First-principles data

Formula	Symmetry	experiment	Theory	Result
wolframite-type ReMnO4	P2/c, #13	-	r²SCAN+U	ρ_calc 7.41 g cm⁻³; energy above the lowest-energy combination of other phases 11 meV atom⁻¹; DOS(EF) 0.31 per eV per atom
rhombohedral TlSbTe2	R-3m, #166	volume = 32.93 Å³/atom (diffraction)	r²SCAN	V/N 34.2 Å³ per atom
cubic Pd2CoLi	Fm-3m, #225	-	r²SCAN	theoretical E_gap 0.00 eV
monoclinic CrPtRb4Se4	P21, #4	-	GGA-PBE	E_form -0.83 eV per atom
rhombohedral CrScI6	R3, #146	-	HSE	theoretical E_gap 2.00 eV
cubic Rb3CsF3	Pm-3m, #221	-	r²SCAN	maximum local moment m_max 0.03 μ_B; Js 0.05 T; unsigned degree of spin polarisation at EF 10 %; E(lowest non-FM order) − E(FM) 22 meV per magnetic atom
LiTaWO6	Ima2	-	r²SCAN	E_form -2.59 eV per atom
rhombohedral SbAs7	R3m, #160	-	r²SCAN+rVV10	V/N 23.4 Å³ per atom
rock salt NdN	-	density = 7.69 g/cm³ (cubic, 298 K)	GGA-PBE	ρ_calc 7.62 g cm⁻³; energy above the lowest-energy combination of other phases -928 meV atom⁻¹; DOS(EF) 0.03 per eV per atom
rhombohedral KYS2O8	R-3, #148	-	HSE	theoretical Eg (direct) 7.64 eV; ρ_calc 2.84 g cm⁻³
monoclinic MnK2I6	P21/c, #14	-	r²SCAN+rVV10	magnetic moment 0.33 μ_B/atom
halite (NaCl)	-	shear modulus = 14.5 GPa (rocksalt), Young's modulus = 40.1 GPa	GGA-PBE	shear modulus G 14.3 GPa; Young modulus 36 GPa